r²SCAN+rVV10 with HSE06 band edges run on Na3SiSe4 (P2_1/c), point defect P_Se, at (0.48, 0.15, 0.22) on a 4e lattice site finished: transition level above valence band (+1/0) = 0.48 eV, transition level below conduction band (+1/0) = 2.26 eV, transition level above valence band (0/-1) = 1.52 eV, transition level below conduction band (0/-1) = 1.22 eV
HSE06 run on CrO2F2(100) slab (P2_1/c), F termination above F and Cr, from the bulk band edges finished: electron affinity = 5.71 eV
r²SCAN run on LaNi2In (Pmma), (100) surface, ending in half a plane of Ni over LaNiIn finished: outer atoms move out from slab middle (Ni) = -0.52 Å
r²SCAN with HSE06 band edges run on ordered Mg0.75Zn0.25O (P4/mmm), point defect V_O, Wyckoff 1d, x = 0.5, y = 0.5, z = 0.5 finished: emission width at 300 K (electron capture at charge +2) = 0.63 eV
r²SCAN with HSE06 band edges run on BiIrS (P213), interstitial H finished: transition level above valence band (+1/0) = 1.39 eV, transition level below conduction band (+1/0) = 0.01 eV
r²SCAN run on Ti4InN(021) slab (Cmcm), Ti termination above TiN, Ti and TiN and, on the other side, Ti termination above In finished: mean surface energy = 1.82 J/m², mean tensile surface stress averaged over directions = 1.7 N/m
r²SCAN with HSE06 band edges run on Cu2ZnIn2S5 (Cm), interstitial H, in the growth that favours it most finished: formation energy with Fermi level in mid gap = 1.35 eV
DD-RSH-CAM run on BaNdGaO4 (P2_12_12_1), point defect V_O, 4a position with (x, y, z) = (0.24, 0.45, 0.3) (remark: further charges may be stable; 4f levels left out) finished: transition level above valence band (+2/0) = 4.37 eV, transition level below conduction band (+2/0) = 2.38 eV
r²SCAN run on RhBO3(0001) slab (R-3c), a half layer of Rh termination above BO3 finished: surface energy = 1.98 J/m2
HSE06 run on MgxZn1−xTe (x = 0.25) (P6_3mc), disordered solid solution finished: computed band gap = 2.49 eV; vs measured: undoped Mg0.25Zn0.75Te (alloy, F-43m): band gap = 2.4 eV (UV-vis-NIR transmittance)
r²SCAN run on CuAlTeO6(100) slab (P4_2nm), 3 O termination above CuAlTe, pattern: 2 of 2 that end so finished: outer atoms move out from slab middle (O) = 0.14 Å
r²SCAN run on α-quartz SiO2 (P3221), S on O's site next to interstitial K (remark: the host may rearrange around S_O–K_i(-1); the host may rearrange around K_i(-1)) finished: binding energy (positive if they attract) (S_O(0) + K_i(-1) → S_O–K_i(-1)) = 0.60 eV
r²SCAN run on FexY1−xPd3 (x = 0.5) (Pm-3m), disordered solid solution finished: formation energy = -0.49 eV/atom
r²SCAN with HSE06 band edges run on SrZr4(PO4)6 (R-3), Al on Zr's site, site 6c at 0 0 0.15, in the growth that favours it most (remark: further charges may be stable) finished: formation energy with Fermi level in mid gap = 0.21 eV
r²SCAN+rVV10 run on Cs2AgSbCl6 double perovskite(100) slab (Fm-3m), a half layer of Cs2Cl2 termination above AgSbCl4 finished: surface energy = 0.33 J/m2
HSE06 run on h-BN, N_B–H_i complex (remark: the host may rearrange around N_B–H_i(-1)) finished: transition level above valence band (0/-1) = 3.86 eV, transition level below conduction band (0/-1) = 1.69 eV, transition level above valence band (-1/-2) = 4.58 eV, transition level below conduction band (-1/-2) = 0.97 eV
r²SCAN run on CdSO4(112) slab (Cmcm), O termination above O and O, from the bulk band edges finished: electron affinity = 4.39 eV
r²SCAN+rVV10 run on orthorhombic GeS (Pnma), excess electron self-trapped as a small polaron (remark: no self-trapped carrier was found) finished: trapping energy = 0.00 eV
r²SCAN with HSE06 band edges run on BiZn2VO6 (P-1), Li on Zn's site, site 2i at 0.28 0.39 0.67 finished: emission width at 300 K (electron capture at charge 0) = 0.57 eV
r²SCAN with HSE06 band edges run on AgMnO4 (P2_1/c), point defect F_O, at (0.23, 0.56, 0.48) on a 4e lattice site finished: unpaired electrons (charge +1) = 0.00, unpaired electrons (charge 0) = 1, unpaired electrons (charge -1) = 2
r²SCAN+rVV10 with HSE06 band edges run on Sb2Se3 (C2/m), point defect Se_Sb, Wyckoff position 4i (0.11, 0, 0.45), at the chemical potential limit that most favours the defect (remark: further charges may be stable) finished: formation energy with Fermi level at valence band top (charge +1) = 0.66 eV, formation energy with Fermi level at valence band top (charge 0) = 1.05 eV, formation energy with Fermi level at valence band top (charge -1) = 1.25 eV
r²SCAN+rVV10 run on Cr3RhTe8 (R-3m) finished: layer net moment = 7.55 μB per formula unit, layer thickness between outermost nuclei = 3.38 Å, layer strain when freed = -2.9 %, layer spacing in the crystal = 6.40 Å, shortest contact between layers = 3.89 Å
r²SCAN run on HfSiO4 (I41/amd), Al on Si's site next to B on Si's site (remark: Al_Si–B_Si can rearrange into a lower defect) finished: transition level above valence band (0/-1) = 0.21 eV, transition level above valence band (-1/-2) = 0.79 eV
r²SCAN run on InGaZnO4 (P2/m), Mg_Zn–V_Zn complex, alloy in an ordered configuration finished: metastable transition level above valence band (-1/-2) = 0.45 eV